Calculated properties

With GLLB-SC, we obtain for KTaO3 in R-3 a computed min. direct gap of 7.318 eV. As measured, KTaO3 (Pm-3m) has a smallest direct gap of 4.15 eV (295 K, spectroscopic ellipsometry). Calculations on tetragonal ordered Mg0.2Hg0.8Se in I-4m2 (constrained to the MgHg4S5 lattice) with r2SCAN yield a computed min. direct gap of 0.160 eV. Calculations on monoclinic Na2ZnGeS3Te in Cm (constrained to the Ag2ZnGeS3Te lattice) with optPBE-vdW yield a computed bandgap of 0.80 eV. With HSEsol, we obtain for tetragonal TaMo4 in I4/m ((001)-plane biaxial strain: +3.6%) a volume of 16.3 Å³ per atom.